DFT results

Crystal  Symmetry  System  Theory  Remark  Result  experimental value
AgGaClBr3  P1  -  PBEsol+D3(BJ)  -  computed band gap 2.85 eV  -
K<sub>5</sub>H<sub>4</sub>F(100) surface  Immm  3.9 Å thick film  r²SCAN+rVV10  -  surface energy 0.37 J/m2  -
Ti3Mo3PtAl  R3  Cd substituting for Al, 1 in 4  OFR2  -  density of states within about 0.4 eV of the Fermi level 0.906 states/eV per atom  -
IrAlO<sub>4</sub> (iridium aluminum oxide)  P2<sub>1</sub>/c  -  MACE-MPA-0 (machine-learned potential)  -  shear modulus (Hill average) 83.30 GPa; Young's modulus (Hill average) 218.4 GPa; highest zone-centre vibration of the computed cell 662.1 cm⁻¹; Poisson's ratio (Hill average) 0.311; longitudinal speed of sound in a polycrystal 6.271 km/s; transverse speed of sound in a polycrystal 3.286 km/s  -
CuAuO2  P63/mmc  -  r2SCAN  -  density of states within about 0.4 eV of the Fermi level 0.324 states/eV per atom; spin polarisation near the Fermi level -14.03 %; largest spin moment on one atom 0.899 μB  -
Ti4AlCNO  Imm2  -  PBEsol  -  computed band gap 0.00 eV  -
SnZrPtSTe4Se  Cm  -  PBEsol  -  elastic Debye temperature 183.1 K  -
Ga<sub>3</sub>BNAs<sub>3</sub>(010) surface  Cm  7.3 Å thick film  r²SCAN+rVV10  -  electron affinity 3.98 eV  -
Ca<sub>3</sub>PClIBr  Pmmm  -  PBEsol+D3(BJ)  doubtful: the cell and its end members may not have kept one structure  energy of mixing from Ca3PClBr2 and Ca3PClI2 in the P4/mmm structure 4.079 meV/atom  -
aluminum arsenide  -  -  PET-OMAD-S (machine-learned potential)  -  volume 22.9 Å³/atom  volume 22.67 Å³/atom (diffraction)
SnGe<sub>4</sub>C(010) surface  Cm  7.6 Å thick film  LDA  -  computed smallest direct gap 0.336 eV  -
Cu3Au-type Ni<sub>3</sub>Sn  -  W<sub>Ni</sub>, 1/24 substitution  r²SCAN-L  -  density of states within about 0.4 eV of the Fermi level 0.753 states/eV per atom  -
Sc4AuAg2In  R-3m  neutral Au vacancy, 32-atom cell  r²SCAN+SOC  -  density of states within about 0.4 eV of the Fermi level 0.809 states/eV per atom  -
Mo<sub>4</sub>S<sub>5</sub>Se<sub>2</sub>Te  Pm  -  SCAN+rVV10  doubtful  mean electron mass 0.62 m_e  -
Pb<sub>3</sub>SnO<sub>6</sub> (lead tin oxide)  R-3  As<sub>Sn</sub>, 1/4 substitution  r²SCAN+rVV10  -  computed widest gap near the Fermi level 0.566 eV; computed gap between filled and empty levels 0.000 eV  -
BaSrAu4  Immm  (100) surface, 7.1 Å film  r²SCAN+SOC  doubtful: it includes the strain energy of another functional's geometry  surface energy 0.79 J/m2  -
Y3ScAl4O12  Pm  -  r²SCAN+D3(BJ)-ATM  -  hole mass (harmonic mean over directions) 1.132 m_e; energy of mixing from ScAlO3 and YAlO3 in the Pnma structure 13.35 meV/atom  -
TiMnCu<sub>4</sub>In<sub>2</sub> intermetallic  P4/mmm  vanadium-for-Mn substitution, 1/4 substitution  r2SCAN  -  density of states within about 0.4 eV of the Fermi level 0.395 states/eV per atom; spin polarisation near the Fermi level 13.01 %; net spin moment of the cell 15.27 μB; largest spin moment on one atom 3.972 μB  -
Y<sub>2</sub>Ni<sub>7</sub> intermetallic  R-3m  -  r2SCAN  -  volume 13.8 Å³/atom  -
Mn<sub>5</sub>Fe<sub>7</sub>Co<sub>2</sub>Ge<sub>2</sub> (manganese iron cobalt germanide)  Pm  -  HSE06  -  density of states within about 0.4 eV of the Fermi level 0.302 states/eV per atom; spin polarisation near the Fermi level -15.39 %; largest spin moment on one atom 3.859 μB  -
TaWO<sub>4</sub> (tantalum tungsten oxide)  Pmn2<sub>1</sub>  -  HSE12s+SOC  -  density of states within about 0.4 eV of the Fermi level 0.193 states/eV per atom  -
Mg<sub>3</sub>MoO<sub>6</sub> (magnesium molybdenum oxide)  R-3  Mg<sub>i</sub> (q = 0), simulation box of 40 atoms  DD-RSH-CAM  -  computed gap between filled and empty levels 3.092 eV; net spin moment of the cell 2 μB; largest spin moment on one atom 0.852 μB  -
Fr<sub>2</sub>Li<sub>2</sub>ZnHgSe<sub>4</sub>  C222  -  PBEsol  -  bulk modulus 27 GPa  -
MgMnF<sub>4</sub> (magnesium manganese fluoride)  P2<sub>1</sub>/c  -  DD-r²SCANH  -  computed widest gap near the Fermi level 8.947 eV; computed gap between filled and empty levels 8.947 eV; largest spin moment on one atom 4.506 μB  -
NbV<sub>3</sub>O<sub>8</sub> (niobium vanadium oxide)  C2/m  -  SevenNet-0 (machine-learned potential)  -  volume 13.2 Å³/atom  -
Zr<sub>3</sub>Ti<sub>2</sub>Pt<sub>3</sub> intermetallic  P6<sub>3</sub>/mcm  V<sub>Pt</sub> (q = 0), simulation box of 32 atoms  HSE06  -  density of states within about 0.4 eV of the Fermi level 0.696 states/eV per atom  -
Zn3Al5  R-3m  -  MACE-MPA-0 (machine-learned potential)  -  volume 16.1 Å³/atom  -
Pd<sub>3</sub>AuSn<sub>6</sub> intermetallic  R-3m  -  r²SCAN+SOC  -  density of states within about 0.2 eV of the Fermi level 0.327 states/eV per atom  -
Sr<sub>3</sub>ZnIn intermetallic  Cmcm  (001) slab, 5.6 Å thick film  PBEsol  -  density of states within about 0.2 eV of the Fermi level 0.795 states/eV per atom  -
EuIrPt intermetallic  Imma  -  PBEsol  -  density of states within about 0.4 eV of the Fermi level 2.580 states/eV per atom; spin polarisation near the Fermi level 80.31 %; largest spin moment on one atom 6.454 μB; energy of mixing from EuPt2 and EuIr2 in the Fd-3m structure 10.35 meV/atom  -
Zr<sub>3</sub>Ti<sub>3</sub>CoSe<sub>2</sub> (zirconium titanium cobalt selenide)  P-62m  -  LAK  -  density of states within about 0.4 eV of the Fermi level 0.713 states/eV per atom  -
GdCuCd intermetallic  P-62m  (10-10) slab, 12.8 Å thick film  HSE06  -  computed band gap 0.00 eV  -